As measured, undoped ZnP2 (beta, monoclinic, P21/c) has a band gap of 1.6 eV (exciton optical spectroscopy).
Task: estimate the DFT-HSE06 result for the point defect Pb_P (site 3 of 4) in monoclinic ZnP2 (substituted fraction x = 1/16).
Answer: computed widest gap near the Fermi level 0.590 eV and computed gap between filled and empty levels 0.000 eV

Task: estimate the r2SCAN0 result for Na substituting for Ca in CsCaHF2 (P4/mmm) (1 in 6).
Answer: computed widest gap near the Fermi level 5.355 eV, net spin moment of the cell 1 μB and largest spin moment on one atom 0.406 μB

As measured, undoped TlBr (CsCl type, Pm-3m) has a band gap of 2.68 eV.
Q: What does TPSSh give for the point defect Hg_Tl in TlBr (P63/mmc, no. 194) (substituted fraction x = 1/18)?
A: The computed widest gap near the Fermi level is 1.283 eV, the computed gap between filled and empty levels is 0.817 eV, the net spin moment of the cell is 1 μB and the largest spin moment on one atom is 0.375 μB.

Q: What does DD-RSH-CAM give for BaHf2O5 (C2/m)?
A: The computed widest gap near the Fermi level is 6.556 eV and the computed gap between filled and empty levels is 6.556 eV.

When undoped SrSnO3 (Pnma) is measured, the band gap is 4.16 eV.
Task: estimate the rMS-RPBEl result for Mo substituting for Sn in SrSnO3 (Imma) (1 in 8).
Answer: computed widest gap near the Fermi level 2.372 eV and computed gap between filled and empty levels 0.182 eV

Q: What does MS-PBEl give for the point defect Bi_Sn in Sn6SiO8 (I-4m2, no. 119) (substituted fraction x = 1/12)?
A: The computed widest gap near the Fermi level is 0.528 eV and the computed gap between filled and empty levels is 0.000 eV.

Task: estimate the DFT-HSE06 result for a neutral H vacancy (site 2 of 3) in RbHSeO4 (P1) (42-atom cell).
Answer: computed widest gap near the Fermi level 3.608 eV, computed gap between filled and empty levels 2.168 eV, net spin moment of the cell 1 μB and largest spin moment on one atom 0.701 μB

Q: What does PBEsol+U give for the point defect Hf_La in BaLa2ZnS5 (I4/mcm, no. 140) (substituted fraction x = 1/8)?
A: The computed widest gap near the Fermi level is 1.099 eV and the computed gap between filled and empty levels is 0.000 eV.

Q: What does HSE12s give for the point defect Al_In (site 3 of 5) in In5Ga3P4As4 (P3m1, no. 156) (substituted fraction x = 1/15)?
A: The computed widest gap near the Fermi level is 1.004 eV and the computed gap between filled and empty levels is 1.004 eV.

Task: estimate the DFT-PBEsol result for the point defect Al_Cd in MgCdZn2S4 (P3m1, no. 156) (substituted fraction x = 1/4).
Answer: computed widest gap near the Fermi level 1.916 eV and computed gap between filled and empty levels 0.000 eV

Q: What does DFT-HSE06 give for PdTl2F6 (P-3m1)?
A: The computed widest gap near the Fermi level is 3.680 eV and the computed gap between filled and empty levels is 3.680 eV.

Q: What does DFT-HSE06 give for ReGe5N6O3 (P1, no. 1) (pair in the far arrangement)?
A: The computed widest gap near the Fermi level is 1.918 eV, the computed gap between filled and empty levels is 1.590 eV, the net spin moment of the cell is 2 μB, the largest spin moment on one atom is 0.457 μB and the interaction energy of the pair (negative for attraction) is -0.068 eV.

Task: estimate the DFT-HSE06 result for a freestanding sheet of GeSe.
Answer: computed widest gap near the Fermi level 3.013 eV and computed gap between filled and empty levels 3.013 eV

Task: estimate the GW (G0W0 from r2SCAN) result for the point defect Zn_Li in LiMnO2 (Fddd, no. 70) (substituted fraction x = 1/8).
Answer: computed widest gap near the Fermi level 2.015 eV and computed gap between filled and empty levels 2.015 eV

Task: estimate the DFT-PBEsol result for pyrite-type PdN2 (Pa-3) (remark: doubtful: the k-points may have missed a band edge, or a crossing of bands).
Answer: computed widest gap near the Fermi level 0.304 eV

Task: estimate the DFT-HSE06 result for a neutral Ag vacancy (site 2 of 2) in Sc3PdAg3O8 (C2/m) (30-atom cell).
Answer: computed widest gap near the Fermi level 1.927 eV, computed gap between filled and empty levels 0.000 eV, net spin moment of the cell 1 μB and largest spin moment on one atom 0.165 μB

Task: estimate the DFT-r2SCAN result for a neutral Cd vacancy (site 1 of 5) in Pb2Cd5Te7 (P1) (28-atom cell).
Answer: computed widest gap near the Fermi level 0.804 eV and computed gap between filled and empty levels 0.233 eV

Experimentally, undoped SiSe2 (phase not stated) has a band gap of 2.4 eV.
Q: What does DFT (LDA) give for Be substituting for Si in orthorhombic SiSe2 (Ibam) (1 in 12)?
A: The computed widest gap near the Fermi level is 1.443 eV and the computed gap between filled and empty levels is 0.000 eV.

Task: estimate the DFT-r2SCAN result for InGaAl2S6 (R3, no. 146).
Answer: computed widest gap near the Fermi level 2.189 eV and computed gap between filled and empty levels 2.189 eV

Q: What does DFT-HSE06 give for the neutral point defect v_Cs (next to 4 Au, 6 Cs and 4 I) in Cs3Au2I (P4/mmm, no. 123) (supercell of 24 atoms) (remark: doubtful: the cell, or its vacuum, may be too small for this result)?
A: The computed widest gap near the Fermi level is 0.579 eV.

Q: What does DD-r2SCANH give for CuPN2 (I-42d)?
A: The computed widest gap near the Fermi level is 3.544 eV and the computed gap between filled and empty levels is 3.544 eV.

As measured, undoped Hf3N4 (I-43d) has a band gap of 1.8 eV (at an unstated temperature, by x-ray absorption and emission).
Q: What does M06-SX give for the point defect Te_Hf in Th3P4-type Hf3N4 (substituted fraction x = 1/24)?
A: The computed widest gap near the Fermi level is 2.180 eV and the computed gap between filled and empty levels is 2.180 eV.

Task: estimate the DFT-HSE06 result for the neutral point defect Y_i in Y6ScGaN8 (R-3m, no. 166) (supercell of 48 atoms).
Answer: computed widest gap near the Fermi level 0.682 eV and computed gap between filled and empty levels 0.000 eV

Task: estimate the SCAN0 result for the neutral point defect v_Se (site 1 of 2) in InBiSe2 (R3m, no. 160) (supercell of 28 atoms).
Answer: computed widest gap near the Fermi level 1.173 eV and computed gap between filled and empty levels 1.173 eV